How well do first-principles methods describe NaBa3N (P63/mmc)?

Lattice constant a
- calculated, DFT (PBEsol): 8.348 Å
- calculated, r2SCAN meta-GGA: 8.516 Å
- lab: 8.441 Å

Band gap
- calculated, r²SCAN+rVV10: 0.00 eV
- calculated, DFT (PBEsol): 0.00 eV
- calculated, r²SCAN+D3(BJ): 0.00 eV
- calculated, rev-vdW-DF2: 0.00 eV
- calculated, DFT-LDA: 0.00 eV
- calculated, optB88-vdW: 0.00 eV
- calculated, WC: 0.00 eV
- calculated, vdW-DF-cx: 0.00 eV
- calculated, rSCAN: 0.00 eV
- calculated, HSE06 hybrid DFT: 0.00 eV
- calculated, r2SCAN meta-GGA: 0.00 eV
- calculated, DFT (PBE): 0.00 eV
- calculated, MS2: 0.00 eV
- calculated, LDA (VWN): 0.00 eV
- lab: 0 eV (metallic, no gap)

Resistivity at 300 K
- calculated, r2SCAN meta-GGA: 38.03 μΩ cm
- lab: 240 μΩ cm (293 K, ideal resistivity)